Calculated properties

At the optB88-vdW level, a 2D slab of InAl2GaSe6 (indium aluminum gallium selenide) (in-plane ε_xx = ε_yy = +1.2%) shows a mean electron mass of 0.40 m_e. At the r2SCAN level, a 2D slab of tin disulfide shows a calculated band gap of 1.98 eV. According to PBEsol, Ga2NAs in Cm, #8 has a density of states within about 0.4 eV of the Fermi level of 0.065 states/eV per atom. At the PBEsol level, HfZr2SnS8 (hafnium zirconium tin sulfide) in I-4, #82 shows an energy of formation of -1.19 eV/atom. According to LDA, γ-vanadium dihydride in Fm-3m, #225 has a volume of 5.9 Å³/atom. Measurements on VH2 (Fm-3m) find a volume of 6.49 Å³/atom (diffraction). At the PET-OMat-S (machine-learned potential) level, Sr2MnCoO6 (strontium manganese cobalt oxide) in P4/mmm, #123 shows an elastic constant C44 of 87.68 GPa. At the r2SCAN level, SrLaFeTiO6 in F-43m (on the lattice of BaLaFeTiO6) shows a calculated band gap of 0.96 eV. At the SevenNet-0 (machine-learned potential) level, PdNiGeSi in P4mm, #99 (remark: without LO-TO splitting) shows a top optical phonon of 278 cm-1.